First-principles data

monoclinic ordered InP₀.₇₅As₀.₂₅ (space group #8) | GFN1-xTB (tight binding) (remark: without LO-TO splitting) | top zone-centre optical mode: 341 cm-1
In2Ca2AsSb (space group P4mm) | PET-OMAD-S (machine-learned potential) (remark: without LO-TO splitting) | top zone-centre optical mode: 217 cm-1
rhombohedral TiSi₄C₅ (space group #160) | PBE (remark: without LO-TO splitting) | top zone-centre optical mode: 864 cm-1
NaAsF6 (space group Fm-3m) | PBEsol (remark: without LO-TO splitting) | top zone-centre optical mode: 678 cm-1
trigonal Sn₆S₅Se (space group #164) | MACE-MPA-0 (machine-learned potential) (remark: without LO-TO splitting) | top zone-centre optical mode: 232 cm-1
hexagonal VMoN₂ (space group #187), biaxial ε∥ = +2%, (0001) plane | MACE-MPA-0 (machine-learned potential) (remark: without LO-TO splitting) | top zone-centre optical mode: 544 cm-1
trigonal ordered Mg₀.₅Zn₀.₅O (space group #164), -1.2% [112̄0] uniaxial strain | rigid-ion Morse (force field) (remark: without LO-TO splitting) | top zone-centre optical mode: 725 cm-1
GaAlPSb (space group P3m1) | PBE+D3 (remark: without LO-TO splitting) | top zone-centre optical mode: 377 cm-1
trigonal Ga₃Al₃As₅Sb (space group #156) | GFN1-xTB (tight binding) (remark: without LO-TO splitting) | top zone-centre optical mode: 394 cm-1
trigonal Te (space group P3121), -0.75% biaxial strain in the (10-10) plane | PET-OMAD-S (machine-learned potential) (remark: without LO-TO splitting) | top zone-centre optical mode: 124 cm-1; vs observed: unstrained Te (P3221): highest zone-centre phonon 141 cm⁻¹ (Raman at room temperature)
monoclinic InScO₃ (space group #12) | PBEsol (remark: without LO-TO splitting) | top zone-centre optical mode: 649 cm-1
PbSnO3 (space group R32) | PBE (remark: without LO-TO splitting) | top zone-centre optical mode: 568 cm-1
rhombohedral Zr₄WSi₅ (space group #166) | PET-MAD-S 1.6 (machine-learned potential) (remark: without LO-TO splitting) | top zone-centre optical mode: 383 cm-1
trigonal C₁₃Si₃ (space group #156) | MACE-MPA-0 (machine-learned potential) (remark: without LO-TO splitting) | top zone-centre optical mode: 1179 cm-1
orthorhombic ordered Ta₀.₅Nb₀.₅P (space group #44) | revPBE (remark: without LO-TO splitting) | top zone-centre optical mode: 392 cm-1
rhombohedral CoAuSi₂As₂ (space group #160) | MACE-MPA-0 (machine-learned potential) (remark: without LO-TO splitting) | top zone-centre optical mode: 287 cm-1
rhombohedral InAlPSb (space group #160), biaxial ε∥ = +2%, (0001) plane | LDA (remark: without LO-TO splitting) | top zone-centre optical mode: 413 cm-1
orthorhombic IrHf₂NbO₈ (space group #35) | MACE-MPA-0 (machine-learned potential) (remark: without LO-TO splitting) | top zone-centre optical mode: 700 cm-1
rhombohedral BaSrNBr (space group #160) | PBEsol (remark: without LO-TO splitting) | top zone-centre optical mode: 365 cm-1
cubic Rb₂S, biaxial ε∥ = -2%, (001) plane | PBE (remark: without LO-TO splitting) | top zone-centre optical mode: 147 cm-1
rock-salt KCl | LDA (remark: without LO-TO splitting) | top zone-centre optical mode: 163 cm-1; vs observed: highest zone-centre phonon 145.4 cm⁻¹
rhombohedral ordered AlAs₀.₅Sb₀.₅ (space group #160), biaxial ε∥ = +0.75%, (0001) plane | MACE-MPA-0 (machine-learned potential) (remark: without LO-TO splitting) | top zone-centre optical mode: 328 cm-1
trigonal ordered Ga₀.₅Al₀.₅P (space group #156) | LDA (remark: without LO-TO splitting) | top zone-centre optical mode: 445 cm-1
HfV2O6 (space group P-3m1) | MACE-MPA-0 (machine-learned potential) (remark: without LO-TO splitting) | top zone-centre optical mode: 543 cm-1